First-principles data

With HSE06@PBE, we obtain for neutral O at an interstitial site in ZnSe (32-atom cell) a calculated widest band gap in the vicinity of the Fermi level of 2.109 eV and a calculated gap between the highest occupied and lowest unoccupied levels of 2.109 eV. In experiments on undoped ZnSe (F-43m), the band gap is 2.7 eV (bulk). With vdW-DF-cx, we obtain for trigonal Cd6S3TeSe2 (space group P31m) a volume of 28.1 Å3/atom. With r2SCAN, we obtain for a sheet of MoSeTe (space group Pmn21) (2 layers) (remark: doubtful) a work function Φ of 4.41 eV. With PBE, we obtain for the (001) surface of Ru (space group Fm-3m) (9.4 Å film) a work function Φ of 4.85 eV. Measurements on Ru (P63/mmc) find a work function of 5.52 eV ((001) face). With HSE06@PBE, we obtain for rocksalt MgS (space group Fm-3m) a calculated widest band gap in the vicinity of the Fermi level of 3.851 eV and a calculated gap between the highest occupied and lowest unoccupied levels of 3.851 eV. Calculations on the (110) face of tetragonal Cs3BrI2 (space group P4/mmm) (9.4 Å film) with PBEsol yield an EA of 1.49 eV. With PBEsol, we obtain for the neutral P vacancy (site 3 of 3) in a sheet of GeP (36-atom cell, Ge-rich) (remark: doubtful: it includes the strain energy of another functional's geometry) a formation enthalpy of 1.83 eV. With r2SCAN, we obtain for triclinic Zn3CdHg2S6 (space group P1) a directionally averaged hole effective mass (harmonic mean) of 0.353 m0 and an energy of mixing ΔE_mix (reference states: ZnHgS2 and ZnCdS2, both in space group Cm) of -0.180 meV per atom. Calculations on a sheet of BP (space group P63/mmc) (5 layers) with PBEsol yield a work function Φ of 5.20 eV. Calculations on I replacing Se (site 2 of 3) in trigonal ordered CdS0.5Se0.5 (space group P3m1) (11.1% I) with r2SCAN yield a cell length a of 4.280 angstrom, a c lattice constant of 21.05 angstrom, an average distance from the dopant site to its 4 nearest neighbors of 3.024 angstrom and a per-atom volume change ΔV/V_0 of 2.574 %. Calculations on the (001) face of monoclinic TaVO5 (space group P21/m) (12.4 Å film) with MS2 yield an EA of 5.24 eV. Calculations on Cl replacing S (site 2 of 3) in triclinic ordered GaSe0.625S0.375 (space group P1) (1 in 6) with vdW-DF-cx (remark: doubtful: the moment doesn't fit the electron count, so bands are partly filled on this k-mesh) yield a net magnetic moment of the simulation cell (spin only) of 0.556 μ_B and a largest local magnetic moment (spin contribution) of 0.097 μ_B. With r2SCAN, we obtain for the (010) face of MoPt2-type VNi2 (7.1 Å film) (remark: doubtful: it includes the strain energy of another functional's geometry) a surface formation energy of 3.15 J/m². Calculations on cubic SrTiO3 (space group Pm-3m) with optB88-vdW yield a calculated widest band gap in the vicinity of the Fermi level of 1.879 eV and a calculated gap between the highest occupied and lowest unoccupied levels of 1.879 eV. When it is measured, the band gap is 3.2 eV (bulk). Calculations on an atomically thin sheet of orthorhombic Sb2Se3 (space group Pnma) (2 layers) with RPBE+D3 yield an E_vac − E_VBM of 4.68 eV. Experiment gives Sb2Se3 (orthorhombic, Pbnm setting, Pnma) an ionisation energy of 5.13 eV ((100) face, XPS valence band edge and secondary electron cut-off). With BLYP, we obtain for P replacing S in vysotskite (PdS) (1 in 16) (remark: doubtful: it includes the strain energy of another functional's geometry) a substitution energy of 0.86 eV. With PBE+D3, we obtain for rhombohedral ordered In0.5AlGa0.5O3 (space group R3) an electron effective mass of 0.33 m0. With PBEsol, we obtain for an atomically thin sheet of Hf3S4Se2 an E_vac − E_VBM of 5.82 eV. With PBE, we obtain for a neutral Pd-on-Zn antisite in PdZnAl4 (space group I222) (under -1.2% of biaxial strain in the (100) plane, 24-atom cell, from the pure elements) a formation enthalpy of -1.55 eV. With PET-MAD-S 1.6 (machine-learned potential), we obtain for tetragonal LaYB4C4 (space group P4/m) a v_t (polycrystal) of 4.420 km/s and a Debye temperature (elastic) of 656.3 K. Calculations on an atomically thin sheet of Si with PBE yield a mean 2D Young's modulus of 71.01 N/m. Calculations on monoclinic ordered Sn0.5GeSi3.5C (space group Cm) with PBEsol+D3(BJ) (remark: doubtful: it includes the strain energy of another functional's geometry) yield an energy of mixing ΔE_mix (reference states: Ge3Si7C2 and Sn3Si7C2, both in space group Cm) of 28.75 meV per atom. With PBE, we obtain for the (11-20) surface of ferroelectric LiNbO3 (space group R3c) (10.3 Å film) an EA of 3.75 eV. Experiment gives LiNbO3 (R3c) an electron affinity of 1.5 eV. Calculations on the (110) face of tetragonal ordered In0.5Al0.5N (space group I-42d) (8.4 Å film) with SevenNet-0+D3(BJ) (machine-learned potential) yield a surface formation energy of 2.02 J/m².